[r2SCAN meta-GGA] BiGaPd2Zr2(101) surface [I-42d], a half layer of Pd termination above ZrBi, Pd and ZrGa: occupied surface-state energy referenced to the valence band top = 0.15 eV, energy separation of unfilled surface states below the conduction-band bottom = 0.11 eV, direction-averaged surface stress (tensile positive) = 2.0 N/m
[r2SCAN with HSE06 band edges] Ca4GeN4 [P21/c], germanium on the calcium site, 4e site at (0.42, 0.24, 0.46), most favorable growth conditions for the defect: E_form at the VBM (q = +2) = -0.34 eV, E_form at the VBM (q = 0) = 3.02 eV
[r2SCAN meta-GGA] NbTaLi2O6(11-20) surface [R3], O termination above O and O: mean surface energy γ = 1.34 J/m2, occupied surface-state energy referenced to the valence band top = 0.29 eV, directionally averaged mean tensile surface stress f = 1.8 N/m
[r2SCAN meta-GGA] PdIr3Ba2Sb4(001) surface [P-4m2], Ba termination above Ir: work function Φ = 1.85 eV
[r2SCAN+rVV10] Bi3AsSe3(001) surface [P21/m], BiSe termination above Se: surface formation energy = 0.25 J/m2
[r2SCAN+rVV10] YbPo(111) surface [Fm-3m], a half layer of Yb termination above Po: work function Φ = 2.49 eV
[r2SCAN meta-GGA] ZnMn3C(100) surface [Pm-3m], MnZn termination above Mn2C and, on the other side, Mn2C termination above MnZn: mean surface energy γ = 1.68 J/m2, directionally averaged mean tensile surface stress f = 1.6 N/m
[r2SCAN with HSE06 band edges] Ba3Si2B6O16 [P-1], aluminum-on-silicon substitution, at the defect's most favorable μ limit (remark: further charges may be stable): formation energy with the Fermi level at midgap = -1.00 eV
[HSE06 hybrid DFT] Gd0.875Y0.125NbO4 [C2/c], chemically disordered alloy: calculated bandgap = 5.24 eV
[r2SCAN+rVV10] Bi3SbS6 [P21/m]: shortest Sb–S bond length = 2.51 angstrom, shortest Bi–S bond length = 2.62 angstrom
[r2SCAN meta-GGA] Hf0.625Sn0.375O2 [Pbcn], random alloy: E_mix = 25.9 meV per atom, alloy interaction parameter = 0.331 eV per shared site, density ρ = 8.59 g cm⁻³, (V − V_Vegard)/V_Vegard = 3.6 %
[HSE06 hybrid DFT] TiO2, N migration by the vacancy mechanism, rutile, on O's site, paired with a vacancy of O, charge +1 (remark: The test that the top is a first-order saddle didn't settle; this method missed its lab check): barrier to long-range migration in 3D = 1.44 eV
[r2SCAN+rVV10] RhSe [Cmcm]: average volume per atom = 21.2 Å³ per atom; vs measured: RhSe (P63/mmc): volume = 15.95 Å³/atom (diffraction)
[r2SCAN meta-GGA] Ir3Si4(011) surface [Pnma], Si termination above Si: direction-averaged surface stress (tensile positive) = 0.5 N/m
[r2SCAN+rVV10] Bi2Te0.733Se2.267 [R-3m], chemically disordered alloy: formation energy = -0.39 eV/atom
[HSE06 hybrid DFT] AlCrF6 [R-3], (10-14) surface, ending in 2 F over AlCrF2, from the bulk band edges: E_vac − E_VBM = 11.00 eV
[DD-RSH-CAM] chalcopyrite MgSiAs2 [I-42d], As vacancy: triple donor level (+3/+2) above Ev = 0.26 eV, triple donor level (+3/+2) below Ec = 1.67 eV, double donor level (+2/+1) above Ev = 0.32 eV, double donor level (+2/+1) below Ec = 1.60 eV, donor level (+1/0) above Ev = 0.86 eV, donor level (+1/0) below Ec = 1.07 eV
[r2SCAN+rVV10] InScS3(010) surface [Cmc21], S termination above InS: work of cleavage = 18.7 meV/Å^2, direction-averaged surface stress (tensile positive) = 0.1 N/m
[r2SCAN+U] RhCoSr2O5(010) surface [Cmc21], a half layer of O termination above Co: direction-averaged surface stress (tensile positive) = 0.9 N/m
[r2SCAN+rVV10] AlTlI4(100) surface [P21/c], 2 I termination above Tl, from the bulk band edges: electron affinity (EA) = 2.74 eV
[r2SCAN meta-GGA] MnCrTa(110) surface [Imma], Ta termination above CrMn and, on the other side, CrMn termination above Ta: mean surface energy γ = 2.84 J/m2, directionally averaged mean tensile surface stress f = -0.7 N/m
[r2SCAN with HSE06 band edges] Hf2N2S [P-3m1], carbon-on-nitrogen substitution, at the defect's most favorable μ limit (remark: further charges may be stable): formation energy with the Fermi level at midgap = 1.64 eV
[r2SCAN with HSE06 band edges] AlInN2 [I-42d], nitrogen vacancy (remark: further charges may be stable): triple donor level (+3/+2) above Ev = 0.41 eV, triple donor level (+3/+2) below Ec = 2.13 eV, double donor level (+2/+1) above Ev = 0.59 eV, double donor level (+2/+1) below Ec = 1.95 eV, donor level (+1/0) above Ev = 2.51 eV, donor level (+1/0) below Ec = 0.03 eV
[r2SCAN meta-GGA] magnesia [Fm-3m], complex formed by a sodium-on-magnesium substitution and a gallium-on-magnesium substitution: metastable acceptor level (0/−1) above Ev = 5.46 eV, metastable double acceptor level (−1/−2) above Ev = 5.11 eV